DFT results

At the r²SCAN level, 2H delafossite AgInO₂ shows a volume of 14.8 Å³/atom. When AgInO2 (R-3m) is measured, the volume is 14.63 Å³/atom (diffraction). According to r²SCAN, trigonal ZrNb₂C₂ in P3̄m1, #164 has a volume of 13.8 Å³/atom. At the r²SCAN level, Ca3Rh2 in I4/mmm (no spin) shows a volume of 23.9 Å³/atom. According to r²SCAN, FeNi12Ge3 in Im-3m has a volume of 11.0 Å³/atom. According to r²SCAN, monoclinic Pd₈As₂P in C2/m, #12 has a volume of 15.1 Å³/atom. According to r2SCAN+rVV10, rhombohedral VF₃ in R3̄c, #167 has a volume of 11.9 Å³/atom. Measurements on VF3 (R-3c) find a volume of 12.95 Å³/atom (diffraction). At the r²SCAN level, β-Mg₃As₂ in P3̄m1, #164 shows a volume of 21.2 Å³/atom. In the lab, Mg3As2 (Pn-3m) shows a volume of 22.70 Å³/atom (diffraction). At the HSE06+D3 level, cubic La₃In₅O₁₂ in Ia3̄d, #230 shows a volume of 14.5 Å³/atom. According to HSE, Sr7Ag8Cr(AsO4)8 in P1 has a volume of 15.0 Å³/atom. At the r²SCAN level, Hf2IrN2 in I4/mmm shows a volume of 12.3 Å³/atom. At the r2SCANh level, cubic ordered Hg₀.₇₅Cd₀.₂₅Te in P4̄3m, #215 shows a volume of 35.1 Å³/atom. According to r²SCAN, MgInCrO4 in Imma has a volume of 11.6 Å³/atom. According to r²SCAN, monoclinic Sr₂ScMoO₆ in P2₁/c, #14 has a volume of 12.9 Å³/atom. At the r2SCAN+rVV10 level, orthorhombic Tl₂Cu₂SnS₄ in Ibam, #72 shows a volume of 22.4 Å³/atom. Measurements on it find a volume of 22.58 Å³/atom (175 K, diffraction). At the r²SCAN level, triclinic Na₂Ni(CN)₄·3H₂O in P1̄, #2 shows a volume of 11.9 Å³/atom. In the lab, it shows a volume of 12.29 Å³/atom (30 K, diffraction). According to r²SCAN, Hf2N2S in P-3m1 has a volume of 14.2 Å³/atom. According to r²SCAN, tetragonal Sr₃Ni₂O₆ in I4/mmm, #139 has a volume of 13.1 Å³/atom. According to r2SCAN+rVV10, monoclinic Sb₃O₄F in P2/c, #13 has a volume of 15.9 Å³/atom. According to r2SCAN+rVV10, triclinic RuIn₃Al₈Sb₁₂ in P1, #1 has a volume of 30.1 Å³/atom. At the GGA-PBEsol level, orthorhombic NbNiAs in Pnma, #62 shows a volume of 13.9 Å³/atom. According to r²SCAN, YNi4Zn8 in I4/mmm has a volume of 13.7 Å³/atom. According to r²SCAN, Tl2Sc3Te6 in C2/m has a volume of 33.3 Å³/atom. According to r²SCAN, hexagonal Al₄SiC₄ in P6₃mc, #186 has a volume of 11.2 Å³/atom. When Al4SiC4 (P63mc) is measured, the volume is 11.20 Å³/atom (298 K, diffraction). According to r²SCAN, monoclinic Ti₁₆Si₃₁P in C2, #5 has a volume of 13.9 Å³/atom.